Formula, Space group, System, Functional, Remark, Result, experiment
Ag2PdO2, Immm, "(010) surface, 4.6 Å film", DFT-PBE, -, surface energy 0.71 J/m2, -
Bi2Sb2Se3TeS2, "Cm, monoclinic", -, PET-MAD-S 1.6+D3(BJ) (machine-learned potential), -, volume 28.1 Å³/atom, -
GeSi5N8, "R-3m, rhombohedral", "neutral Si vacancy (V_Si) (4-fold site), 28-atom supercell, referenced to the pure elements", optB86b-vdW, doubtful: it includes the strain energy of another functional's geometry, formation energy 10.17 eV, -
orthorhombic PtSi, -, "(001) face, 14.9 Å thick layer", DFT-PBE, -, density of states within about 0.2 eV of the Fermi level 0.359 states/eV per atom, -
Al2PAs, "R3m, rhombohedral", "(11-20) face, 11.8 Å thick layer", rev-vdW-DF2, doubtful: it includes the strain energy of another functional's geometry, surface energy 0.98 J/m2, -
InAlK2Te4, "I-42m, tetragonal", -, DFT (LDA), -, volume 30.5 Å³/atom, -
NiPtCoMn, "Pmm2, orthorhombic", -, DFT-PBEsol, -, net magnetic moment 1.50 μB/atom, -
GaAl3O6, "R3, rhombohedral", "neutral Al vacancy (V_Al) (site 3 of 3), cell size N_atoms = 40", PBE+D3, -, calculated widest gap near the Fermi level 4.593 eV; calculated gap between filled and empty levels 0.000 eV, "GaAl3O6 (alloy, R-3c): band gap 7.88 eV (film, XPS energy-loss onset)"
Bi4Se3Te3, "C2/m, monoclinic", -, r²SCAN+D3(BJ), -, volume 32.0 Å³/atom, -
FeLi3F6, "P-31m, trigonal", -, hybrid DFT (HSE06), -, calculated gap between filled and empty levels 4.939 eV; largest spin moment on one atom 4.341 μB, -
AlPO4, "P21, monoclinic", "(001) face, 9.0 Å thick layer", hybrid DFT (HSE06), -, electron affinity 3.63 eV, -
ZrHf2C2N, "P3m1, trigonal", "neutral Zr vacancy (V_Zr), +2.4% biaxial strain in the (0001) plane, 24-atom supercell", DFT-PBE, -, mean outward shift of the defect site's first shell of neighbours 0.109 Å; largest shift of a host atom 0.137 Å, -